First-principles data

Compound  Symmetry  System  Functional  Result  expt.
Ge4WSnO8  P2/m  -  DFT (PBEsol)  a 7.037 Å; b-axis lattice constant 2.990 Å; c-axis lattice parameter 9.033 Å; crystal density 6.301 g/cm3; average nearest-neighbor distance ⟨dNN⟩ 1.964 Å; lattice parameter β (conventional cell) 90.49 degrees  -
ScGe2SbTe5  P3m1  +0.8% uniaxial strain along [1-100]  rev-vdW-DF2  a 4.238 Å; c-axis lattice parameter 17.02 Å; crystal density 5.989 g/cm3; average nearest-neighbor distance ⟨dNN⟩ 2.930 Å; min. Sb–1NN distance 2.972 Å; d_max from Sb to its first coordination shell 3.265 Å  -
rhombohedral Zn3InGaO6  No. 160  +2.4% biaxial strain in the (0001) plane  DFT (PBEsol)  a 3.373 Å; c-axis lattice parameter 40.57 Å; crystal density 5.942 g/cm3; average nearest-neighbor distance ⟨dNN⟩ 1.978 Å; min. In–1NN distance 2.207 Å; d_max from In to its first coordination shell 2.215 Å  -
rhombohedral ZrTaNb2N4  No. 166  -  DFT (PBEsol)  a 3.126 Å; c-axis lattice parameter 30.59 Å; crystal density 9.893 g/cm3; average nearest-neighbor distance ⟨dNN⟩ 2.192 Å; min. N–1NN distance 2.167 Å; d_max from N to its first coordination shell 2.245 Å  -
monoclinic In6GaAlN8  No. 6  at 6 GPa  DFT (PBE)  a 5.936 Å; b-axis lattice constant 3.427 Å; c-axis lattice parameter 11.20 Å; crystal density 6.542 g/cm3; average nearest-neighbor distance ⟨dNN⟩ 2.052 Å; min. Ga–1NN distance 1.922 Å  -
tetragonal Ga12PbSn  No. 123  at 6 GPa  DFT (PBE)  a 5.791 Å; c-axis lattice parameter 11.58 Å; crystal density 4.970 g/cm3; average nearest-neighbor distance ⟨dNN⟩ 2.522 Å; mean Ga-site bond distance (CN = 5) 2.459 Å  -
Nb3Mo3Al2  R32  -1% biaxial strain in the (0001) plane  DFT (PBEsol)  a 7.051 Å; c-axis lattice parameter 8.771 Å; crystal density 8.187 g/cm3; average nearest-neighbor distance ⟨dNN⟩ 2.574 Å; min. Mo–1NN distance 2.506 Å; d_max from Mo to its first coordination shell 3.099 Å  -
trigonal Ga2NP  No. 164  at 1.5 GPa  rVV10  a 3.252 Å; c-axis lattice parameter 15.28 Å; crystal density 4.378 g/cm3; average nearest-neighbor distance ⟨dNN⟩ 2.153 Å; min. N–1NN distance 1.877 Å; d_max from N to its first coordination shell 1.877 Å  -
trigonal GeSi3  No. 156  +1.2% biaxial strain in the (0001) plane  DFT (PBE)  a 3.943 Å; c-axis lattice parameter 19.26 Å; crystal density 3.014 g/cm3; average nearest-neighbor distance ⟨dNN⟩ 2.400 Å; min. Si–1NN distance 2.384 Å; d_max from Si to its first coordination shell 2.437 Å  -
hexagonal TaWMo2Se8  No. 187  -  PBE+D3(BJ)  a 3.317 Å; c-axis lattice parameter 25.39 Å; crystal density 8.157 g/cm3; average nearest-neighbor distance ⟨dNN⟩ 2.547 Å; min. Mo–1NN distance 2.534 Å; d_max from Mo to its first coordination shell 2.536 Å  -
Pr-123 (Ba2PrCu3O7)  -  -  DFT (PBEsol)  a 3.829 Å; b-axis lattice constant 3.915 Å; c-axis lattice parameter 11.49 Å; crystal density 6.923 g/cm3; average nearest-neighbor distance ⟨dNN⟩ 2.090 Å  a = 3.865, b = 3.931, c = 11.725 Å (diffraction, on the paper's own axes), density = 6.71 g/cm³
orthorhombic Na2Bi2S3Se  No. 44  +0.8% uniaxial strain along [001]  DFT (PBE)  a 5.720 Å; b-axis lattice constant 5.791 Å; c-axis lattice parameter 12.04 Å; crystal density 5.321 g/cm3; average nearest-neighbor distance ⟨dNN⟩ 2.841 Å; min. S–1NN distance 2.810 Å  -